compound & space group & system & functional & remark & result & observed \\
\hline
BaIn2TeSe3 & C2 & -3% (100) biaxial strain & r²SCAN & - & E_strain 9.454 meV atom⁻¹; mean in-plane normal stress in the tension-positive convention -1.597 GPa & - \\
LiSrCuCl3F3 & P1 & - & SevenNet-0 (machine-learned potential) & not the ground state & incompressibility 34 GPa & - \\
MgTiCuZn & F-43m & - & r²SCAN & - & electron-phonon resistivity at 300 K 19 μΩ cm & - \\
Gd3RbNa2S6 & C2/m & - & r²SCAN & doubtful & me* 0.55 m0 & - \\
MgHg3RhNi & C2/m & at p = 8 GPa & HSE06 & - & atomic volume 19 Å³/atom & - \\
LaPdCuGa & R3m & - & PBEsol & - & electron-phonon resistivity at 300 K 34 μΩ cm & - \\
Ru2Pt3 & R-3m & - & PET-OMat-S (machine-learned potential) & - & incompressibility 255 GPa & - \\
NaNCO & R3m & - & HSE06 & - & ΔHf -1.0 eV per atom & formation enthalpy -405 kJ/mol (298.15 K, critically evaluated thermochemical data) \\
InBrI2 & P-1 & - & rVV10 & - & ΔHf -0.9 eV per atom & - \\
monoclinic HfO2 & P21/c & +3.38% shear strain between [001] and [010] & PBEsol & - & E_strain 4.000 meV atom⁻¹; τ 3.300 GPa & - \\
SbGaO3 & Pcca & - & r²SCAN & - & mass density 5.941 g cm⁻³; mean NN distance 1.892 Å; a-axis length 5.338 Å; b 5.042 Å; c-axis lattice parameter 9.947 Å; mean bond length between the Sb site and its 4 nearest neighbours 2.137 Å & - \\
Sr2ZnIn3 & Cm & - & PBEsol & - & atomic volume 27 Å³/atom & - \\